Simulation summary

Crystal & Space group & Case & Method & Volume [Å3/atom] & measured \\
\hline
Mn$_{5}$Co$_{4}$Ni & P4/mmm, No. 123 & - & GGA-PBEsol & 11.3 & - \\
KInSe2 & P-4m2 & - & optB88-vdW & 35.6 & KInSe2 (C2/c): volume = 31.17 Å³/atom (diffraction) \\
In$_{5}$S$_{5}$Cl & P2$_{1}$/m, No. 11 & - & PET-MAD-S 1.6 (machine-learned potential) & 24.3 & volume = 23.65 Å³/atom (diffraction) \\
Hf$_{3}$Ta$_{2}$Se$_{8}$Te$_{2}$ & P3m1, No. 156 & at a pressure of 0.5 GPa & PBE+D3(BJ) & 23.3 & - \\
SnSiO$_{4}$ & Imm2, No. 44 & - & r²SCAN & 21.2 & - \\
NbTaC$_{2}$ & P4/mmm, No. 123 & - & GGA-PBE & 11.2 & - \\
CdSO₄ & I4̄ & - & GGA-PBEsol & 17.8 & CdSO4 (Pmn21): volume = 12.12 Å³/atom (diffraction) \\
Sr2HfTiO6 & P4/mmm & - & GGA-PBEsol & 12.8 & - \\
Al$_{2}$AsSb & R3m, No. 160 & (0001) in-plane biaxial strain of -1.5% & r²SCAN & 25.5 & - \\
zinc monosulfide (ZnS) & P6$_{3}$mc, No. 186 & (0001) in-plane biaxial strain of -2% & GGA-PBEsol & 18.7 & unstrained ZnS (16-layer polytype, P63mc): volume = 19.78 Å³/atom (diffraction) \\
MnCoNi$_{2}$ & Pmmm, No. 47 & -1.5% strain applied along the [001] axis & MEAM (force field) & 11.3 & - \\
Al$_{2}$SeS & P$\bar{6}$m2, No. 187 & (0001) in-plane biaxial strain of +1.6% & r²SCAN+D4 & 23.9 & - \\
Ni$_{2}$H & R$\bar{3}$m, No. 166 & spin-restricted & GGA-PBE & 7.9 & - \\
CoNi$_{3}$Al$_{4}$ & P4/mmm, No. 123 & - & rSCAN & 11.6 & - \\
Cd$_{2}$SeS & P$\bar{4}$m2, No. 115 & -1% strain applied along the [100] axis & GGA-PBEsol & 26.4 & - \\
hcp Hf & P63/mmc & - & r²SCAN & 22.5 & volume = 22.38 Å³/atom (diffraction) \\